Calculated properties

[optB88-vdW] LiMgPtSn (space group F-43m) (remark: without LO-TO splitting): highest zone-center phonon = 336 cm-1
[GW (G0W0@PBE)] PbBr2 (plumbous bromide) (space group Cmce, No. 64), ε_biax = +1% in the (001) plane: calculated band gap = 3.7 eV [observed: unstrained PbBr2 (Pnma): optical gap = 3.93 eV (8 K, two-photon excitation spectroscopy)]
[DFT (PBE)] Cd4SeTe3 (space group P3m1): lattice constant a = 4.607 Å, lattice constant c = 15.07 Å, density = 5.464 g/cm³, mean distance to the nearest neighbour = 2.796 Å, shortest distance from Cd to its first shell of neighbours = 2.690 Å, longest distance from Cd to its first shell of neighbours = 2.873 Å
[DFT (PBEsol)] monoclinic hafnium(IV) oxide, under an applied pressure of 9 GPa: lattice constant a = 4.966 Å, lattice constant b = 5.152 Å, lattice constant c = 5.081 Å, density = 10.87 g/cm³, mean distance to the nearest neighbour = 2.039 Å, shortest distance from O to its first shell of neighbours = 2.010 Å [observed: HfO2 (P21/c): a = 5.117, b = 5.175, c = 5.291 Å (on the paper's own axes); HfO2 (monoclinic, baddeleyite type, P21/c) at ambient pressure: density = 10.108 g/cm³ (298 K, X-ray density)]
[SevenNet-l3i5 (machine-learned potential)] RbSbP2 (space group Fd-3m, No. 227): shear modulus (Hill average) = 23.67 GPa, Young's modulus (Hill average) = 66.45 GPa, elastic constant C11 = 132.3 GPa, elastic constant C12 = 106.2 GPa, elastic constant C44 = 35.25 GPa
[DFT (r2SCAN)] CdCrBO4 (space group Ccc2, No. 37): largest spin moment on one atom = 2.840 μB
[GFN1-xTB (tight binding)] Ga3AlN4 (space group P3m1, No. 156), ε_biax = -0.5% in the (10-10) plane: volume = 13 Å³/atom
[DFT (r2SCAN)] CsAgCrF6 (space group Imma, No. 74): magnetic moment = 0.0 μB/atom
[DFT (PBE)] CuZr (space group Pm-3m), +0.8% uniaxial strain along [110]: density of states within about 0.2 eV of the Fermi level = 1.278 states/eV per atom, mean Fermi velocity = 3.020 10⁵ m/s, spin polarisation near the Fermi level = -8.23 %, largest spin moment on one atom = 0.170 μB, energy relative to the unstrained cell = 0.289 meV/atom, uniaxial stress, positive in tension = 0.668 GPa
[DFT (PBE)] AsSbSeTe2 (space group Imm2, No. 44): volume = 28 Å³/atom
[BLYP] B2NP (space group P3m1), -1% uniaxial strain along [1-100]: volume = 9 Å³/atom
[DFT (PBE)] FeSe, sheet, -1% uniaxial strain along a shortest lattice vector (remark: doubtful; without LO-TO splitting): highest zone-center phonon = 332 cm-1
[PBE+D3(BJ)] WS3 (tungsten(VI) sulfide) (space group P4/nmm, No. 129), under an applied pressure of 3 GPa: lattice constant a = 6.259 Å, lattice constant c = 5.281 Å, density = 4.495 g/cm³, mean distance to the nearest neighbour = 2.204 Å, shortest distance from W to its first shell of neighbours = 2.118 Å, longest distance from W to its first shell of neighbours = 2.290 Å
[DFT (PBE)] HfSnO4 (space group P2/c), -2.4% biaxial strain in the (010) plane: longest distance from Hf to its first shell of neighbours = 2.107 Å, strain normal to the (010) plane = 2.865 %
[DFT (PBEsol)] wurtzite cadmium(II) telluride: calculated smallest direct gap = 0.683 eV [observed: CdTe (P63mc): band gap = 1.47 eV (film, UV-Vis absorption)]
[DFT (LDA)] NaLiS2 (space group P6_3/mmc, No. 194), ε_biax = +2.25% in the (0001) plane: volume = 19 Å³/atom